First-principles data

PET-OMat-S+D3(BJ) (machine-learned potential) predicts that Y4MgZnS8 [F-43m] has a formation energy of -1.91 eV atom⁻¹.
GGA-PBEsol predicts that the cubic OsRhAl₂(110) surface [No. 225] (12.7 Å film) has an average nearest-neighbour interatomic distance of 2.558 angstrom, a slab thickness d between the centres of the outermost atoms of 10.57 angstrom and a separation of the closest pair of atoms of 2.540 angstrom.
GGA-PBE predicts that monoclinic ScGaO₃ [No. 12] has a mean Sc–neighbor distance (6 nearest neighbors) of 2.138 angstrom.
r²SCAN predicts that a sheet of NbWSe4 [Cm] (1 layer) (remark: doubtful: it includes the strain energy of another functional's geometry) has a formation energy of -0.77 eV atom⁻¹.
RPBE predicts that rhombohedral Li₂TaNbO₆ [No. 146] (remark: doubtful: it includes the strain energy of another functional's geometry) has a formation energy of -2.50 eV atom⁻¹.
GGA-PBE predicts that Cl substituting for O (2-fold site) in TiO2 [Pnma] (1 in 16) (remark: doubtful) has a net spin magnetisation per cell of 0.184 μB and a largest single-site spin moment (m_max) of 0.034 μB.
vdW-DF2 predicts that the (11-20) surface of CdZnSe2 [P3m1] (8.3 Å film) has an EA of 4.72 eV.
GGA-PBEsol predicts that niobium incorporated on the tungsten sublattice (Nb_{W}) in tetragonal WReO₆ [No. 123] (1 in 4) (remark: doubtful) has a substitution energy of -0.76 eV.
GGA-PBEsol gives the cubic double perovskite Ba₂YTaO₆(110) surface (11.9 Å film) an EA of 2.74 eV.
DFT-LDA predicts that an ultrathin sheet of tetragonal SnO (2 layers) has an ionisation energy of 4.56 eV. Experimentally, SnO (P4/nmm) has an ionisation energy of 4.65 eV (film, p-type, measured in air, photoelectron spectroscopy in air).
AM05 gives cubic HfNF [No. 216] a calculated bandgap of 3.85 eV.
PET-MAD-S 1.6 (machine-learned potential) predicts that the rhombohedral KInS₂(112̄0) surface [No. 166] (5.8 Å film) has a surface energy σ of 0.47 J/m^2.
HSE06@PBE predicts that nitrogen incorporated on the oxygen sublattice (N_{O}) (3-fold site) in m-HfO₂ (12.5% N) has a calculated maximum gap around the Fermi energy of 2.443 eV, a calculated HOMO-LUMO energy gap ΔEHL of 1.786 eV, a net spin magnetisation per cell of 1 μB and a largest single-site spin moment (m_max) of 0.258 μB. In experiments on undoped HfO2 (P21/c), the band gap is 5.9 eV.
r²SCAN predicts that β-Sn3N4 [P63/m] has a density of 5.873 g/cm3, an average nearest-neighbour interatomic distance of 2.031 angstrom, a lattice parameter along the a axis of 8.848 angstrom, a c of 3.438 angstrom and a mean Sn–neighbor distance (4 nearest neighbors) of 2.039 angstrom. Experimentally, Sn3N4 (γ, spinel, Fd-3m) has a density of 7.42 g/cm³.
GGA-PBE predicts that rhombohedral LiCrSSe [No. 160] has a lattice parameter along the a axis of 3.609 angstrom and a c of 18.39 angstrom.
GGA-PBEsol predicts that orthorhombic FeCo₂Ni [No. 65] has an electronic DOS in a window of about ±0.4 eV centered on the Fermi energy of 1.021 states/eV per atom, a DOS spin polarization near EF of -63.96 % and a largest single-site spin moment (m_max) of 2.597 μB.